DFT results

Crystal & Symmetry & Case & Method & Atomic volume [Å³/atom] & observed \\
\hline
WSe2 & R-3m & - & LDA & 19 & WSe2 (P63/mmc): volume 20.15 Å³/atom (diffraction) \\
Cd$_3$Mg$_2$S$_3$Se$_2$ & #44 & uniaxial strain ε = +1% along [001] & HSE06 & 26 & - \\
B$_2$CS & #122 & - & PBEsol & 9 & - \\
Ag$_2$SiS$_3$ & #36 & - & r2SCAN & 21 & - \\